CuRhS2 (R3m) by DFT-r2SCAN -> cell volume per atom 16.2 A^3/atom
C12H13Br2OP (Cc) by r²SCAN+rVV10 -> cell volume per atom 10.9 A^3/atom
CuPdO2 (Pmmm) by DFT-r2SCAN -> cell volume per atom 11.7 A^3/atom
RbLu5Te8 (C2/m) by r²SCAN+rVV10 -> cell volume per atom 34.2 A^3/atom
PdCdSr3O6 (R-3c, rhombohedral) by DFT-r2SCAN -> cell volume per atom 14.1 A^3/atom
RbNaLiAs (R3m) by r²SCAN+rVV10 -> cell volume per atom 29.9 A^3/atom
AlZn5Ag (C2/c, monoclinic) by DFT-r2SCAN -> cell volume per atom 15.7 A^3/atom
NiCoSc2C (P4/mmm, tetragonal) by DFT-r2SCAN -> cell volume per atom 14.4 A^3/atom
Ti2V2W3 (R-3m) by DFT-r2SCAN -> cell volume per atom 15.4 A^3/atom
inverse perovskite InEr3N by DFT-r2SCAN -> cell volume per atom 21.2 A^3/atom; vs experiment: volume = 21.25 Å³/atom (diffraction)
AgIn8Bi2 (C2/m) by DFT-r2SCAN -> cell volume per atom 27.6 A^3/atom
Zr3FeGe3 (C2/m) by DFT-r2SCAN -> cell volume per atom 17.7 A^3/atom
Al7Mn5Zr (Cm, monoclinic) by DFT-r2SCAN -> cell volume per atom 14.9 A^3/atom
AcZnPuO6 (P312) by DFT-r2SCAN -> cell volume per atom 15.1 A^3/atom
Zr3C (R-3m) by DFT-r2SCAN -> cell volume per atom 18.9 A^3/atom
HgPbCl4 (C2/c, monoclinic) by r²SCAN+rVV10 -> cell volume per atom 27.1 A^3/atom